DFT results

According to MACE-MPA-0 (machine-learned potential), HfSiO4 [No. 166] has a V/N of 9.4 Å3/atom. Experiment gives HfSiO4 (I41/amd) a volume of 10.73 Å³/atom (diffraction).

At the r2SCAN meta-GGA level, Pb3ZrNb2O9 [P4/mmm] (-2% biaxial strain in the (001) plane) shows a V/N of 13.4 Å3/atom.

According to rSCAN, gallium aluminum phosphide (GaAlP2) [No. 156] (at p = 8 GPa) has a V/N of 18.8 Å3/atom.

At the DFT (PBEsol) level, KLaTiO4 [P4/nmm] (-0.8% biaxial strain in the (001) plane) shows a V/N of 13.9 Å3/atom. When unstrained KLaTiO4 (P4/nmm) is measured, the volume is 14.20 Å³/atom (298 K, diffraction).

According to PET-OMat-S (machine-learned potential), potassium palladium oxide (KPd2O3) [No. 166] (+0.5% isotropic strain within the (0001) plane) has a V/N of 17.4 Å3/atom. When unstrained KPd2O3 (R-3m) is measured, the volume is 16.66 Å³/atom (293 K, diffraction).

According to DFT-LDA, SnBiSbSe4 [R3m] has a V/N of 26.6 Å3/atom.

At the PET-MAD-S 1.6+D3(BJ) (machine-learned potential) level, magnesium cadmium tungsten oxide (MgCdW2O8) [No. 3] (uniaxial strain ε = +2.4% along [001]) shows a V/N of 11.7 Å3/atom.

According to PET-MAD-S 1.6 (machine-learned potential), Ag5FBr4 [No. 139] (at p = 1.5 GPa) has a V/N of 23.0 Å3/atom.

According to DFT (PBEsol), cadmium mercury sulfide (CdHgS2) [No. 156] (+2.4% isotropic strain within the (10-10) plane) has a V/N of 25.7 Å3/atom.

At the SevenNet-l3i5 (machine-learned potential) level, HfAu2 intermetallic [No. 139] shows a V/N of 18.8 Å3/atom.

According to DFT-LDA, ZnC2Se2 [No. 7] (at p = 4 GPa) has a V/N of 14.0 Å3/atom.

According to PET-OMat-S (machine-learned potential), SnSiGe2 [P-4m2] has a V/N of 25.7 Å3/atom.

At the PET-OMAD-S (machine-learned potential) level, TaTiSiGe [No. 47] shows a V/N of 15.5 Å3/atom.

According to GFN1-xTB (tight binding), Si2CGe [No. 8] has a V/N of 16.5 Å3/atom.

At the DFT (PBE) level, Sn3PO4F3 [No. 146] (-0.5% isotropic strain within the (0001) plane) shows a V/N of 18.7 Å3/atom. Experiment gives unstrained Sn3PO4F3 (R3) a volume of 17.34 Å³/atom (diffraction).

According to MACE-MPA-0 (machine-learned potential), magnesium zinc sulfide (Mg5Zn3S8) [No. 160] has a V/N of 17.5 Å3/atom.

At the PET-OMat-S (machine-learned potential) level, Mo2SiN [P4/mmm] shows a V/N of 13.1 Å3/atom.

According to MACE-MPA-0 (machine-learned potential), Fe3Co2Ni [P4/mmm] (-1% biaxial strain in the (100) plane) has a V/N of 11.6 Å3/atom.

At the PET-OMat-S (machine-learned potential) level, TiOH2 [No. 123] shows a V/N of 12.5 Å3/atom.

At the DFT (PBEsol) level, Sb5GaN4As2 [P31m] shows a V/N of 19.9 Å3/atom.

According to DFT-LDA, barium zirconium titanium oxide (Ba2ZrTiO6) [No. 99] (uniaxial strain ε = +2% along [100]) has a V/N of 13.4 Å3/atom.

According to DFT (PBEsol), wurtzite InAs [No. 186] (+0.5% isotropic strain within the (0001) plane) has a V/N of 28.3 Å3/atom. In experiments on unstrained InAs (F-43m), the volume is 27.79 Å³/atom (diffraction).

According to r2SCAN meta-GGA, CuIn4 intermetallic [No. 12] (remark: doubtful: it relaxed to a cell whose proportions differ from the given one's by over 8%) has a V/N of 23.1 Å3/atom.

According to DFT (PBE), sulvanite-type TaCu3Se4 (uniaxial strain ε = -0.5% along [111]) has a V/N of 23.3 Å3/atom.